Simulation summary

formula  symmetry  case  method  remark  bulk modulus [GPa]  observed
rhombohedral potassium niobate  -  -  WC  -  145  KNbO3 (perovskite, Amm2): bulk modulus = 138 GPa
trigonal ordered AlSe0.75S0.25  P3m1  -  PET-OMat-S+D3(BJ) (machine-learned potential)  -  30  -
trigonal ordered In0.5Ga0.5Sb  P3m1  -  PBE+D4  -  46  -
tetragonal Sn2Sc2Ca  P4mm  -  PET-OMAD-S (machine-learned potential)  -  31  -
trigonal VNb4ZrN6  P3m1  -  PET-OMat-S (machine-learned potential)  -  249  -
trigonal ordered HgSe0.5Te0.5  P3m1  keeping the Cd2SeTe lattice  LDA  -  59  -
hexagonal TaMg14Ca  P-6m2  -  PET-OMAD-S (machine-learned potential)  -  39  -
tr6-calcium digermanide  -  -  LDA  -  57  -
HgBa2CdO4  P4/mmm  -  SevenNet-l3i5 (machine-learned potential)  -  50  -
MnCuSb  F-43m  -  CHGNet 0.3.0 (machine-learned potential)  not the ground state  95  bulk modulus = 58.2 GPa (powder, synchrotron XRD in a diamond anvil cell)
trigonal PtRuCs4F12  P-3m1  -  SevenNet-l3i5 (machine-learned potential)  -  17  -
orthorhombic Ta2S5  Pbam  -  PET-MAD-S 1.6 (machine-learned potential)  -  19  -
trigonal GaIn2P2As  P3m1  -  LDA  -  71  -
trigonal Zn2HgCd3S6  P3m1  -  Stillinger-Weber (force field)  -  76  -
orthorhombic Ni4Pt2FeMn  Pmm2  -  PET-OMat-S (machine-learned potential)  -  180  -
B2 PtHf  Pm-3m  -  RPBE  -  169  -
orthorhombic ordered Si0.5Ge0.5  Imm2  -  PET-OMat-S (machine-learned potential)  -  72  -
simple cubic bismuth  Pm-3m  -  PBEsol  -  54  Bi (R-3m): bulk modulus = 31.5 GPa (300 K)
t-hafnium oxide  -  -  PBEsol  -  207  HfO2 (PbCl2 type, Pnma): bulk modulus = 340 GPa
VTaN2  P-3m1  -  LDA  -  366  -
tetragonal Ga3P2Bi  I-4m2  -  PBE  -  57  -
orthorhombic ordered VSn0.5Ge0.5  Pmmm  -  PET-OMat-S (machine-learned potential)  -  123  -
monoclinic ordered HfS1.75Se0.25  Pm  -  PET-OMAD-S+D3(BJ) (machine-learned potential)  -  45  -
rhombohedral Cd2Pb3S4Se  R3m  -  MACE-MPA-0 (machine-learned potential)  -  53  -
monoclinic Ge3C  Cm  -  PET-OMAD-S (machine-learned potential)  -  101  -
ZrTaAlC  P3m1  -  MACE-MPA-0 (machine-learned potential)  -  152  -
tetragonal ordered InP0.25As0.75  I-42m  -  GFN1-xTB (tight binding)  -  56  -
zinc-blende indium nitride  -  -  PBE  -  120  InN (wurtzite, P63mc): bulk modulus = 125 GPa (X-ray diffraction)
hexagonal gallium phosphide (GaP)  P63mc  keeping the GaAs lattice  PET-MAD-S 1.6+D3(BJ) (machine-learned potential)  -  49  unstrained GaP (F-43m): bulk modulus = 88.2 GPa (300 K, from measured elastic constants)
cubic rubidium fluoride (RbF)  Fm-3m  -  SCAN  -  32  bulk modulus = 27.7 GPa (295 K, average of room-temperature measurements in Landolt-Börnstein)
tetragonal Ca2K2AsSb  P4mm  -  MACE-MPA-0 (machine-learned potential)  -  25  -
tetragonal CSi5N8  I-4  -  GFN1-xTB (tight binding)  -  241  -